Simulation summary

formula; space group; system; method; result; measured
CsCl-type CoFe; -; -; PBE; a-axis length 2.846 Å; a = 2.85 Å (simple cubic)
SiSSe; P1; P at the Se position (P_Se) (site 1 of 4), P doping level: 12.5%; PBEsol; "a-axis length 5.874 Å; unit-cell edge length b 6.020 Å; lattice parameter c 7.931 Å; average nearest-neighbor distance at the 2-coordinate dopant site 2.249 Å; ΔV_atom/V_atom -1.739 %"; -
K₂Cd₂O₃; P2₁/c; -; PBEsol; "a-axis length 6.442 Å; unit-cell edge length b 6.581 Å; lattice parameter c 6.799 Å; D_calc 4.594 g cm⁻³; average nearest-neighbor distance 2.309 Å; β (conventional cell) 118.3 degrees"; -
Sb₄S₅Se; P1; -; PBE+D3(BJ); "a-axis length 3.901 Å; unit-cell edge length b 6.761 Å; lattice parameter c 9.382 Å"; -
Mg₂ZnPd; Fm3̄m; -; PBE; "a-axis length 6.458 Å; D_calc 5.435 g cm⁻³; average nearest-neighbor distance 2.796 Å; shortest interatomic contact 2.796 Å"; -
Ga₃PAsSb; P3m1; Te at the Sb position (Te_Sb), 1-in-4 replacement; PBEsol; "a-axis length 4.080 Å; lattice parameter c 9.976 Å; average nearest-neighbor distance at the 4-coordinate dopant site 2.690 Å; ΔV_atom/V_atom 1.199 %"; -
MgNiH2; P4/mmm; Zn substituting for Ni, under +1% of biaxial strain in the (001) plane (on the ordered crystal's own axes), 12.5% Zn; PBEsol; "a-axis length 3.285 Å; lattice parameter c 3.271 Å; average nearest-neighbor distance at the 4-coordinate dopant site 1.867 Å; ΔV_atom/V_atom 4.716 %"; -
CoNiSi₄; P4/nmm; -; LDA; "a-axis length 3.755 Å; lattice parameter c 10.61 Å"; -
InGa₃Se₄; P3m1; Sn at the In position (Sn_In) (site 2 of 2), 1-in-6 replacement; PBE+D3(BJ); "a-axis length 3.843 Å; lattice parameter c 32.14 Å; average nearest-neighbor distance at the 4-coordinate dopant site 2.698 Å; ΔV_atom/V_atom 0.310 %"; -
Pd3PtTe4; -; (10-10) film, about 7 Å thick; PBEsol; "a-axis length 4.168 Å; unit-cell edge length b 11.22 Å; average nearest-neighbor distance 2.708 Å; out-of-plane distance between the outermost atoms 5.758 Å"; -
SnPtSSe₃; P3m1; As at the S position (As_S), 1-in-4 replacement; PBE+D3(BJ); "a-axis length 3.798 Å; lattice parameter c 10.35 Å; average nearest-neighbor distance at the 3-coordinate dopant site 2.697 Å; ΔV_atom/V_atom -1.474 %"; -
C14 Mg2Y; P63/mmc; Sr substituting for Y, 25% Sr; PBEsol; "a-axis length 6.092 Å; lattice parameter c 9.876 Å; average nearest-neighbor distance at the 16-coordinate dopant site 3.634 Å; ΔV_atom/V_atom 4.424 %"; -
SnSiGe2; Pmm2; P substituting for Si, 12.5% P; PBEsol; "a-axis length 4.144 Å; unit-cell edge length b 4.127 Å; lattice parameter c 5.837 Å; average nearest-neighbor distance at the 4-coordinate dopant site 2.526 Å; ΔV_atom/V_atom 0.359 %"; -
ZrNBr; -; C substituting for N in a sheet, 1 in 8; LDA; "a-axis length 3.563 Å; unit-cell edge length b 4.092 Å; out-of-plane distance between the outermost atoms 5.892 Å; average nearest-neighbor distance at the 4-coordinate dopant site 2.149 Å; relative variation of the area per atom 0.476 %"; -
HfO₂; -; (001)-cut slab, ~13 Å thick; PBE; "a-axis length 4.006 Å; average nearest-neighbor distance 2.067 Å; out-of-plane distance between the outermost atoms 11.58 Å"; -
PbSnCl4; R-3m; -; PBE; "a-axis length 4.958 Å; lattice parameter c 24.28 Å; D_calc 4.508 g cm⁻³; average nearest-neighbor distance 3.020 Å; mean bond length at the Sn site for 8-fold coordination 3.022 Å"; -
Te; C2; -; PBE; "a-axis length 7.829 Å; unit-cell edge length b 4.521 Å; lattice parameter c 5.954 Å; D_calc 6.033 g cm⁻³; average nearest-neighbor distance 2.889 Å; mean bond length at the Te site for 2-fold coordination 2.889 Å"; Te (hcp): density 6240 kg/m³
TaVO₅; Pnma; -; r²SCAN; "a-axis length 11.92 Å; unit-cell edge length b 5.560 Å; lattice parameter c 6.985 Å"; a = 11.86, b = 5.516, c = 6.928 Å (diffraction, on the paper's own axes)
YIrC₂; Amm2; -; PBE; "a-axis length 3.595 Å; unit-cell edge length b 4.632 Å; lattice parameter c 6.550 Å; D_calc 9.291 g cm⁻³; average nearest-neighbor distance 1.877 Å; shortest interatomic contact 1.371 Å"; -
Ta₂O₅; Cmmm; -; PBE; "a-axis length 3.876 Å; unit-cell edge length b 13.14 Å; lattice parameter c 3.894 Å; D_calc 7.401 g cm⁻³; average nearest-neighbor distance 1.951 Å; shortest interatomic contact 1.917 Å"; Ta2O5 (phase not stated): density 8.2 g/cm³ (printed as specific gravity)
Ge2BiSbTe5; R3m; -; r2SCAN+rVV10; "a-axis length 4.233 Å; lattice parameter c 54.07 Å"; -
PrSbTe; P4/nmm; -; PBE; "a-axis length 4.372 Å; lattice parameter c 9.442 Å; D_calc 7.183 g cm⁻³; average nearest-neighbor distance 3.171 Å; shortest interatomic contact 3.091 Å"; -
double perovskite Ba2ScNbO6; Fm-3m; -; PBEsol; a-axis length 8.187 Å; a = 8.234 Å (X-ray powder diffraction)
Ge₅Si₃; R3m; P at the Si position (P_Si) (site 1 of 3), 1-in-12 replacement; PBEsol; "a-axis length 3.954 Å; lattice parameter c 38.59 Å; average nearest-neighbor distance at the 4-coordinate dopant site 2.426 Å; ΔV_atom/V_atom -0.121 %"; -
AgHF₂; R3̄m; Cl at the F position (Cl_F), 1-in-16 replacement; PBE; "a-axis length 3.875 Å; lattice parameter c 14.41 Å; mean shortest interatomic distance from the doping site 1.802 Å; ΔV_atom/V_atom 4.149 %"; -
SrAlSi; P6̄m2; Sb at the Si position (Sb_Si), 1-in-8 replacement; r²SCAN; "a-axis length 4.290 Å; lattice parameter c 4.772 Å; average nearest-neighbor distance at the 3-coordinate dopant site 2.646 Å; ΔV_atom/V_atom 1.733 %"; -
FeSb₂; Pnnm; -; PBEsol; "a-axis length 5.775 Å; unit-cell edge length b 6.428 Å; lattice parameter c 3.119 Å; D_calc 8.588 g cm⁻³; average nearest-neighbor distance 2.525 Å; shortest interatomic contact 2.525 Å"; a = 5.821, b = 6.51, c = 3.167 Å (marcasite, 20 K, synchrotron powder XRD, on the paper's own axes), density 8.16 g/cm³ (loellingite, 298 K)
1T-NiTe₂; P3̄m1; -; PBE; "a-axis length 3.903 Å; lattice parameter c 5.285 Å; D_calc 7.475 g cm⁻³; average nearest-neighbor distance 2.611 Å; shortest interatomic contact 2.611 Å"; a = 3.869, c = 5.308 Å (melonite, cadmium iodide type), density 7.74 g/cm³ (CdI2 type, X-ray density, X-ray powder diffraction)
Hf₂NbN₃; Immm; -; PBEsol; "a-axis length 3.157 Å; unit-cell edge length b 4.442 Å; lattice parameter c 9.493 Å"; -
Cu; Fm-3m; -; PBEsol; "a-axis length 3.564 Å; D_calc 9.322 g cm⁻³; average nearest-neighbor distance 2.520 Å; shortest interatomic contact 2.520 Å"; a = 3.615 Å (fcc), density 8.93 g/cm³ (fcc)
lautite (CuAsS); Pnma; -; PBEsol; "a-axis length 11.26 Å; unit-cell edge length b 3.759 Å; lattice parameter c 5.367 Å"; a = 11.347, b = 3.753, c = 5.453 Å (298 K, diffraction, on the paper's own axes)
NbNi₂Al; Fm3̄m; Zr at the Nb position (Zr_Nb), 1-in-8 replacement; PBEsol; "a-axis length 5.941 Å; average nearest-neighbor distance at the 8-coordinate dopant site 2.641 Å; ΔV_atom/V_atom 0.842 %"; -